At the HSEsol level, the (11-20) surface of Al2CS (R3m) (3.5 Å film) shows a computed electronic band gap of 2.69 eV. According to HSE, the (100) surface plane of gallium aluminum arsenide (GaAl2As3) (Imm2) (6.0 Å slab) has a computed electronic band gap of 0.85 eV. According to GGA-PBEsol, the (10-10) surface of wurtzite GaSb (P63mc) (7.5 Å film) has a computed electronic band gap of 0.48 eV. In experiments on GaSb (P63mc), the band gap is 0.84 eV (nanostructure, monochromated valence EELS onset). According to HSEsol, the (11-20) surface of HgCd2S2Se (P3m1) (4.2 Å film) has a computed electronic band gap of 2.62 eV. According to LDA, the (100) surface plane of TiO2-II (6.8 Å slab) has a computed electronic band gap of 2.53 eV. Experimentally, TiO2 (Pbcn) has a band gap of 3.18 eV (powder, nanostructure, valence-loss EELS and UV-VIS diffuse reflectance). According to PBEsol+D3(BJ), lithium gallium chloride (LiGaCl4) (C2/m) has a computed electronic band gap of 3.00 eV. According to LDA, the (11-20) surface plane of GaAlNP (R3m) (5.1 Å slab) has a computed electronic band gap of 0.00 eV. At the HSE06@PBE level, the (11-20) surface of BaAg2S2 (P-3m1) (4.4 Å film) shows a computed electronic band gap of 2.27 eV. According to HSE06@PBE, an atomically thin sheet of Pt2S2TeSe has a computed electronic band gap of 1.68 eV. According to GGA-PBEsol, the (101) surface plane of Bi2O2Se (I4/mmm) (3.7 Å slab) has a computed electronic band gap of 1.56 eV. According to HSE06+D3(BJ), sodium gold oxide (Na3AuO) (Pm-3m) has a computed electronic band gap of 1.80 eV. At the HSE03 level, the (010) surface plane of ordered Si0.5Ge0.5 (Imm2) (H-passivated thin film, t = 17.8 Å) shows a computed electronic band gap of 1.31 eV. As measured, Si0.5Ge0.5 (alloy, amorphous) has an optical gap of 1.43 eV (film, hydrogenated a-Si,Ge:H, about 50 at.% Ge, magnetron sputtered, Tauc plot).